Formula	Space group	System	Theory	Remark	Result	experiment
Hf3 O8 Ti1	P-4m2, No. 115	-	MACE-MPA-0 (machine-learned potential)	-	volume per atom 11.0 Å3/atom	-
Ag3PS4	Pmn21	+3.6% biaxial strain in the (001) plane	PBEsol	-	volume per atom 21.1 Å3/atom	unstrained Ag3PS4 (Pmn21): volume 21.32 Å³/atom (diffraction)
Fe1 Mn1 Ni9 Pt1	Amm2, No. 38	+4.5% [100] uniaxial strain, lateral dimensions fixed	PBEsol	-	mean density of states in a window of roughly ±0.4 eV centred on E_F 1.152 states/eV per atom; DOS spin polarization near E_F -45.26 %; largest on-site spin moment 3.252 μB; elastic strain energy 18.25 meV/atom	-
HfZrTi2O8	P-4m2	-0.8% biaxial strain in the (110) plane	AM05	-	elastic strain energy 0.907 meV/atom; average in-plane stress (σ_xx + σ_yy)/2 (tensile > 0) -1.454 GPa	-
body-centered cubic Ti	-	under an applied pressure of 5 GPa	WC	-	mean density of states in a window of roughly ±0.2 eV centred on E_F 2.161 states/eV per atom; ⟨v_F⟩ 3.110 10⁵ m/s	-
Mo1 Nb1 S2 Se2	Pm, No. 6	-	r2SCAN	-	mean density of states in a window of roughly ±0.2 eV centred on E_F 0.549 states/eV per atom	-
SrAlGeH	P3m1	-	PBE	-	enthalpy of formation -0.50 eV/atom	-
TiSiC2	P63mc	at 8 GPa	HSEsol	-	theoretical minimum direct band gap 1.583 eV	-
Hf1 O4 Zr1	P-4m2, No. 115	+2% strain applied along the [100] axis	PBE	doubtful	hole eff. mass (directional harmonic avg.) 1.259 m_e	-
O6 Pb2 Ti1 Zr1	P4/mmm, No. 123	-	PBEsol	-	crystallographic density D_x 8.175 g/cm3; mean nearest-neighbour (NN) spacing 2.140 Å; length of lattice vector a 4.055 Å; c 8.024 Å; average Zr-site bond length (6 nearest neighbors) 2.054 Å	-
MgSnO2	Pmc21	on the lattice of MgZnO2	PBEsol	-	mean density of states in a window of roughly ±0.2 eV centred on E_F 0.023 states/eV per atom	-
Al6 As5 P1	Cm, No. 8	-	PET-MAD-S 1.6 (machine-learned potential)	-	Debye temperature Θ_D from the average sound velocity 401.9 K	-
SnGe3Se4	C2/m	-0.5% biaxial strain in the (001) plane	WC	-	volume per atom 23.3 Å3/atom	-
Li1 Mn1 O4 P1	Pnma, No. 62	+3% strain applied along the [001] axis	PBEsol	not the ground state	longest O–X distance (X = first-shell neighbor) 1.569 Å; strain averaged over the two transverse directions -0.681 %	-
spinel Zr3N4	-	-	HSE06	-	theoretical minimum direct band gap 1.775 eV	Zr3N4 (cubic (c-Zr3N4), I-43d): band gap 1.6 eV
In1 N3 Sc1 Y1	Pm, No. 6	-	MACE-MPA-0 (machine-learned potential)	-	shear modulus (VRH average) 96.69 GPa; polycrystalline Young's modulus (Hill) 240.8 GPa; Poisson's ratio (Hill) 0.245; polycrystalline longitudinal sound velocity 6.830 km s⁻¹; S-wave velocity of the polycrystalline material 3.968 km s⁻¹; Debye temperature Θ_D from the average sound velocity 556.0 K	-